DFT results

compound & space group & functional & result & experimental value \\
\hline
trigonal Ge3SbI5 & P3m1 & r²SCAN+rVV10 & formation energy -0.21 eV per atom & - \\
orthorhombic LiB4CN3 & Cmcm & r2SCAN & computed E_gap 3.21 eV & - \\
orthorhombic Li5AlSi2 & Pmmn & PBE & formation energy -0.26 eV per atom & - \\
tetragonal KEuMn2O6 & P4/mmm & r2SCAN & formation energy -2.31 eV per atom & - \\
orthorhombic Ba4S3Cl2 & Cmcm & r2SCAN & theoretical density 3.84 g cm⁻³; ΔE vs. competing phases 97 meV/atom; crystal binding energy relative to isolated atoms 4.68 eV per atom & - \\
tetragonal lithium aluminum selenide (LiAlSe2) & I-42d & HSE06 & computed Eg (direct) 4.00 eV; theoretical density 3.41 g cm⁻³; ΔE vs. competing phases -91 meV/atom & LiAlSe2 (Pna21): band gap = 3.6 eV (powder, optical band gap) \\
orthorhombic CaPtSi & Pnma & PBE & theoretical density 7.69 g cm⁻³; ΔE vs. competing phases 38 meV/atom; crystal binding energy relative to isolated atoms 4.94 eV per atom; electronic density of states at the Fermi level N(EF) 0.47 per eV per atom & - \\
rhombohedral AgCl5 & R3m & PBE & V/N 36.0 Å^3/atom & - \\